Calculated properties

| crystal | symmetry | case | functional | remark | result | experiment |
|---|---|---|---|---|---|---|
| AuIn2Sn | P-6m2 | - | r²SCAN | doubtful | mean Fermi velocity 10.15 10⁵ m/s | - |
| hexagonal LaScO3 | #187 | - | HSE03 | - | calculated band gap 2.64 eV | LaScO3 (Pnma): band gap = 6.0 eV (onset of optical conductivity) |
| tetragonal MgCd2Te3 | #119 | - | r²SCAN | - | volume 34.7 Å³/atom | - |
| rock-salt CaTe | Fm-3m | - | GGA-PBEsol | - | shear modulus (Hill average) 25.37 GPa; Young's modulus (Hill average) 62.99 GPa; elastic constant C11 94.09 GPa; elastic constant C12 13.86 GPa; elastic constant C44 18.51 GPa; Poisson's ratio (Hill average) 0.241 | - |
| SnGe | F-43m | -3% biaxial strain in the (001) plane | GGA-PBEsol | - | volume 27.6 Å³/atom | - |
| cubic TaNb | #221 | - | PET-OMAD-S (machine-learned potential) | - | shear modulus (Hill average) 20.14 GPa; Young's modulus (Hill average) 57.98 GPa; highest zone-centre vibration of the computed cell 196.1 cm⁻¹; energy of mixing from Nb and Ta in the Im-3m structure 2.624 meV/atom; Poisson's ratio (Hill average) 0.440; longitudinal speed of sound in a polycrystal 3.800 km/s | - |
| hcp Lu | - | - | AM05 | - | volume 27.6 Å³/atom | volume = 29.50 Å³/atom (diffraction) |
| B2 CoAl | - | - | PBE+SOC | - | density of states within about 0.4 eV of the Fermi level 0.419 states/eV per atom | - |
| half-Heusler LiMgN | - | - | PET-OMAD-S (machine-learned potential) | - | shear modulus (Hill average) 81.61 GPa; Young's modulus (Hill average) 193.5 GPa; elastic constant C11 267.9 GPa; elastic constant C12 19.82 GPa; elastic constant C44 61.28 GPa; Poisson's ratio (Hill average) 0.185 | - |
| rhombohedral CdGeN2 | #166 | - | PET-OMAD-S (machine-learned potential) | - | energy of formation 0.22 eV/atom | - |
| tetragonal B2AsSb | #115 | - | GGA-PBEsol | doubtful | mean electron mass 0.31 m_e | - |
| fluorite-type LaH2 | - | -0.5% (001) biaxial strain | PET-MAD-S 1.6 (machine-learned potential) | - | energy relative to the unstrained cell 0.255 meV/atom; mean in-plane stress, positive in tension -0.492 GPa | - |